ordered Hf₀.₅Zr₀.₅Si (space group Cmmm)
functional: GGA-PBE
mass density: 7.538 g cm⁻³
average distance from each atom to its closest neighbor: 2.726 Å
unit cell dimension a: 3.911 Å
lattice constant b: 4.811 Å
c-axis lattice parameter: 7.632 Å
avg. NN distance at the Zr site (12 neighbors): 2.975 Å

PbSi₅C₆ (space group P3m1)
functional: GGA-PBE
mass density: 4.963 g cm⁻³
average distance from each atom to its closest neighbor: 1.912 Å
unit cell dimension a: 3.196 Å
c-axis lattice parameter: 15.88 Å
avg. NN distance at the Pb site (4 neighbors): 2.181 Å

YNiPdAl₃ (space group P6₃/mmc)
functional: GGA-PBEsol
mass density: 5.648 g cm⁻³
average distance from each atom to its closest neighbor: 2.628 Å
unit cell dimension a: 5.285 Å
c-axis lattice parameter: 8.143 Å
avg. NN distance at the Y site (18 neighbors): 3.241 Å

MgZn₂PSb (space group P4mm)
functional: GGA-PBE
mass density: 4.572 g cm⁻³
average distance from each atom to its closest neighbor: 2.677 Å
unit cell dimension a: 4.007 Å
c-axis lattice parameter: 6.963 Å
avg. NN distance at the Mg site (5 neighbors): 2.900 Å

Ti₃C₂Si MAX phase
functional: r²SCAN
mass density: 4.498 g cm⁻³
average distance from each atom to its closest neighbor: 2.208 Å
unit cell dimension a: 3.070 Å
c-axis lattice parameter: 17.70 Å
avg. NN distance at the Si site (12 neighbors): 2.884 Å
observed: density = 4.52 g/cm³ (theoretical density from lattice parameters), a = 3.074, c = 17.68 Å (diffraction)

1T-lithium titanium disulfide
functional: GGA-PBEsol
mass density: 3.235 g cm⁻³
average distance from each atom to its closest neighbor: 2.465 Å
unit cell dimension a: 3.383 Å
c-axis lattice parameter: 6.157 Å
avg. NN distance at the Ti site (6 neighbors): 2.443 Å
observed: a = 3.435, c = 6.18 Å (filled CdI2 type)

elpasolite (dipotassium sodium hexafluoroaluminate), +1% (110) biaxial strain
functional: GGA-PBEsol
mass density: 2.967 g cm⁻³
average distance from each atom to its closest neighbor: 2.072 Å
shortest K nearest-neighbour distance: 2.860 Å
d_max from K to its first coordination shell: 2.907 Å
out-of-plane strain normal to (110): -0.667 %
observed: unstrained K2NaAlF6 (elpasolite, Fm-3m): density = 2.99 g/cm³ (measured specific gravity)

Pd₂Si (palladium silicide) (space group Pnma)
functional: GGA-PBEsol
mass density: 9.547 g cm⁻³
average distance from each atom to its closest neighbor: 2.384 Å
unit cell dimension a: 6.228 Å
lattice constant b: 3.692 Å
c-axis lattice parameter: 7.289 Å
avg. NN distance at the Pd site (13 neighbors): 2.806 Å
observed: Pd2Si (Fe2P type, P-62m): density = 9.589 g/cm³ (X-ray density)